We ran DFT (r2SCAN) on zinc-blende aluminum phosphide (space group F-43m, No. 216) and found that its incompressibility is 91 GPa. When AlP (F-43m) is measured, the bulk modulus is 95 GPa.

We ran PBE+U on triclinic NaCr4O8 (space group P1, No. 1) and found that its lattice parameter a is 2.991 Å, its b-axis length is 7.089 Å and its c-axis lattice parameter is 7.239 Å.

When orthorhombic HfTiN2 (space group Pmmn, No. 59) (P = 1.5 GPa) is calculated with DFT (PBE), the total DOS at the Fermi energy is 0.298 states/eV per atom.

When trigonal HfSTe (space group P3m1, No. 156) (uniaxial strain ∥ [11-20]: +2%) is calculated with DFT (LDA), the density of states within about 0.2 eV of the Fermi energy is 0.208 states/eV per atom and the ⟨vF⟩ is 3.761 10⁵ m/s.

When hexagonal molybdenum sulfide selenide (space group P-6m2, No. 187) (biaxial ε∥ = +0.75%, (0001) plane) is calculated with GFN1-xTB (tight binding) (remark: doubtful: it relaxed to a cell whose proportions differ from the given one's by over 8%), the theoretical E_gap is 0.6 eV. Measurements on MoSeS (P3m1) find an optical gap of 1.78 eV (film, 1 layer, 0 K, photoluminescence of the neutral exciton).

When orthorhombic ZrGeH3 (space group Cmcm, No. 63) (keeping the ZrPbH3 lattice) is calculated with PW91, the density of states within about 0.2 eV of the Fermi energy is 0.211 states/eV per atom.

We ran WC on a 2D sheet of molybdenum disulphide (in-plane εxx = εyy = -2.4%) and found that its theoretical E_gap is 1.8 eV.

When rhombohedral ZnHgSeTe (space group R3m, No. 160) is calculated with DFT (PBEsol), the incompressibility is 48 GPa.

We ran DFT (LDA) on InGa4AlN6 (space group Cm) and found that its heat of formation is -0.8 eV per atom.

We ran DFT (r2SCAN) on tetragonal Ta2NbWRu4 (space group P4mm, No. 99) and found that its lattice parameter a is 2.995 Å, its c-axis lattice parameter is 13.96 Å, its ρ_calc is 13.83 g cm⁻³, its average nearest-neighbor distance is 2.698 Å, its shortest W nearest-neighbour distance is 2.634 Å and its maximum first-shell W–neighbour separation r_max is 2.995 Å.

When Bi2SbTe3 (space group P3m1) (+2.4% uniaxial strain along [1-100]) is calculated with PBE+D3(BJ), the lattice parameter a is 4.455 Å, the c-axis lattice parameter is 23.45 Å, the ρ_calc is 7.718 g cm⁻³, the average nearest-neighbor distance is 3.079 Å, the shortest Te nearest-neighbour distance is 3.018 Å and the maximum first-shell Te–neighbour separation r_max is 3.428 Å.

When orthorhombic Ga3AlAs4 (space group Pmm2, No. 25) is calculated with DFT (PBE), the hole conductivity effective mass (directional harmonic mean) is 0.086 m_e.

We ran DFT (PBE) on tetragonal CuAl3 (space group P4/mmm, No. 123) (remark: without LO-TO splitting) and found that its top zone-centre optical mode is 280 cm^-1.

We ran DFT (LDA) on Ga2Al2SiO8 (space group Cm) (+1.5% biaxial strain in the (001) plane) and found that its hole conductivity effective mass (directional harmonic mean) is 3.453 m_e.

When rhombohedral Li2TaNbO6 (space group R3, No. 146) (uniaxial strain ∥ [0001]: -1%) is calculated with optB88-vdW, the volume is 11 A^3/atom.

When tetragonal PbGe4Se2Te3 (space group I4mm, No. 107) is calculated with PET-OMat-S (machine-learned potential), the lowest ω_opt(Γ) (< 0 if imaginary) is -102.1 cm^-1.